VOF in Cmmm, orthorhombic by r2SCAN+rVV10 (remark: the magnetic order is undecided) => maximum atomic magnetic moment μ_max 1.64 μB, μ_0M_s 0.72 T, energy change from FM to the most stable non-FM ordering 0.0 meV per magnetic atom
LiMg4GaO6 in C2/m, monoclinic by HSE06 => computed bandgap energy 6.18 eV
FeI2 in Pnnm, orthorhombic by r2SCAN => mass per unit volume 5.52 g/cm^3, E_coh per atom 2.67 eV per atom; vs experiment: FeI2 (P-3m1): density 5.315 g/cm³, cohesive energy 2.47 eV per atom (heats of formation)
RhIr2B3 in P63/mmc by r2SCAN => magnetic moment per atom 0.00 μB per atom
Tl4HgTe3 in Iba2, orthorhombic by r2SCAN+rVV10 => shear modulus G 10.7 GPa, Young modulus 28.2 GPa
K2Sn2Se5 in C2/c, monoclinic by HSE06 => computed bandgap energy 1.68 eV
Ba2SrPb2O7 in Cmc21, start: r²SCAN by GW (G0W0 from r2SCAN) => computed bandgap energy 2.06 eV
MgSnN2 in R-3m, rhombohedral by r2SCANh => magnetic moment per atom 0.00 μB per atom
Cs2RbAlCl6 in C2/m, monoclinic, nonmagnetic calculation by r2SCAN+rVV10 => mass per unit volume 3.19 g/cm^3, E_coh per atom 3.60 eV per atom
Ba3TaBi2As3 in P6_3/mcm, hexagonal by r2SCAN => mass per unit volume 6.89 g/cm^3, formation energy ΔE_cp relative to the most competing phases 56 meV per atom, E_coh per atom 3.96 eV per atom, total density of states (TDOS) at E_F 0.85 per eV per atom
CdCN2 in R-3m, rhombohedral, species: O2, start: crystal by r2SCAN => exothermicity of the O2 uptake reaction 4.97 eV per molecule, first-step O2 uptake by mass 31.5 %
Ca2AgBi in Fm-3m by r2SCAN => volume per atom 27.8 Å³ per atom
CsFe2As2 in I4/mmm, tetragonal by r2SCAN => maximum atomic magnetic moment μ_max 2.97 μB, μ_0M_s 0.00 T, energy change from FM to the most stable non-FM ordering -418.2 meV per magnetic atom
KNaFeO3 in Cmcm, orthorhombic by r2SCAN+U => volume per atom 13.9 Å³ per atom
Rb2HgPdF6 in P2_1/c, monoclinic by r2SCAN => E_f -2.14 eV per atom
Li2Fe3O5 in P1, triclinic by PBE+U (remark: the magnetic order is undecided) => maximum atomic magnetic moment μ_max 3.89 μB, μ_0M_s 0.00 T, energy change from FM to the most stable non-FM ordering -43 meV per magnetic atom
CsAg2F5 in P-1, triclinic by r2SCAN => magnetic moment per atom 0.00 μB per atom
WOCl3 in Immm, orthorhombic by r2SCAN+rVV10 => E_f -1.48 eV per atom; vs experiment: WOCl3 (phase not stated): formation enthalpy -694.1 kJ/mol (single crystal)
RbTl3PbS3 in P21/m by HSE06 => computed min. direct gap 1.55 eV
Ta2WC in P63/mmc by PBE => volume per atom 14.7 Å³ per atom
CsLi3Cd2Se4 in I-4m2, tetragonal by r2SCAN => volume per atom 25.8 Å³ per atom
Cu2HgSI2 in Cmc2_1, orthorhombic by HSEsol => magnetic moment per atom 0.00 μB per atom
Sb2Te2S in Pm by HSE06 under pressure (with r2SCAN+rVV10's cells and pressures) => dE_g/d(ln V) (HSE06) 3.76 eV, dE_g/d ln V of the lowest direct gap (HSE06) 2.63 eV
HoMgCu2Al2 in C222_1, orthorhombic by r2SCAN => mass per unit volume 6.09 g/cm^3, formation energy ΔE_cp relative to the most competing phases 85 meV per atom, total density of states (TDOS) at E_F 0.32 per eV per atom
HgH2 in Cmc2_1, orthorhombic by HSE06 => computed bandgap energy 3.55 eV
LiCa2Ir3 in P63/mmc by r2SCAN => volume per atom 17.8 Å³ per atom
CoS2 in C2/m by PBEsol (remark: the magnetic order is undecided) => maximum atomic magnetic moment μ_max 0.43 μB, μ_0M_s 0.05 T, absolute DOS spin polarization at E_F 20 %, energy change from FM to the most stable non-FM ordering 1 meV per magnetic atom; vs experiment: CoS2 (cubic pyrite, Pa-3): saturation moment per atom 0.3 μB; CoS2 (phase not stated): ordered moment 0.92 μB (single crystal, for Co, 1.8 K, polarized neutron scattering)
RbRuOF4 in P21/m by r2SCAN+rVV10 => maximum atomic magnetic moment μ_max 1.21 μB, μ_0M_s 0.00 T, energy change from FM to the most stable non-FM ordering -277 meV per magnetic atom
AgAsS2 in R-3m, rhombohedral by PBE => computed min. direct gap 1.05 eV; vs experiment: AgAsS2 (phase not stated): smallest direct gap 2.14 eV (293 K, photoconductivity spectral maximum)
ScNi4B in P6/mmm, hexagonal by r2SCAN => E_f -0.45 eV per atom
ZrRh in Cmcm, orthorhombic, (111) slab by r2SCAN => surface formation energy 1.69 J m-2
Nd5GaSb3 in P6_3/mcm, hexagonal by r2SCAN => volume per atom 28.5 Å³ per atom